DFT results

When C2Si3 (Pnna, orthorhombic) is calculated with r2SCAN meta-GGA, the cell volume per atom is 12.5 Å³ per atom.

We ran r2SCAN+rVV10 on Li2O7Sn3 (P-1, triclinic) and found that its cell volume per atom is 11.9 Å³ per atom.

When witherite (barium carbonate) (Pnma, orthorhombic) is calculated with r2SCAN meta-GGA, the cell volume per atom is 15.3 Å³ per atom. Measurements on it find a volume of 15.22 Å³/atom (diffraction).

We ran r2SCAN+rVV10 on Cs7F23MgTe5 (P-1, triclinic) and found that its cell volume per atom is 20.4 Å³ per atom.